Task: estimate the WC result for ZrCo6Ge6 in P6/mmm.
Answer: volume 13 Å³ per atom
Experiment gives ZrCo6Ge6 (P6/mmm) a volume of 13.32 Å³/atom (diffraction).

Q: What does MS2 give for Sc4Se3Te3 in C2?
A: The volume is 27 Å³ per atom.

Q: What does DFT-PBEsol give for BaMg2Pb in P4/mmm?
A: The volume is 31 Å³ per atom.

Q: What does PET-MAD-S 1.6 (machine-learned potential) give for Si2GeSn in P3m1?
A: The volume is 24 Å³ per atom.

Task: estimate the MACE-MPA-0 (machine-learned potential) result for RuNi in P3m1.
Answer: volume 13 Å³ per atom

Task: estimate the DFT-r2SCAN result for ZrTi3Si2Ge2 in Pm.
Answer: volume 16 Å³ per atom

Q: What does r2SCAN+rVV10 give for Sr2ZrTiO6 in Amm2?
A: The volume is 13 Å³ per atom.

Task: estimate the DFT-PBE result for Sc4YAl2N7 in R3m (under 8 GPa pressure).
Answer: volume 11 Å³ per atom

Q: What does SevenNet-l3i5 (machine-learned potential) give for HoAs in Fm-3m (remark: not the ground state)?
A: The volume is 24 Å³ per atom.
When HoAs (Fm-3m) is measured, the volume is 24.02 Å³/atom (diffraction).

Task: estimate the DFT-r2SCAN result for Sr2ZrSnO6 in I4/m (+1.5% biaxial strain parallel to (001)).
Answer: volume 14 Å³ per atom

Q: What does MACE-MPA-0+D3(BJ) (machine-learned potential) give for Zn5C2Te in P-62m?
A: The volume is 17 Å³ per atom.

Task: estimate the DFT-PBE result for Li2TaNbO6 in R3 (uniaxially strained by +3% along [0001]).
Answer: volume 11 Å³ per atom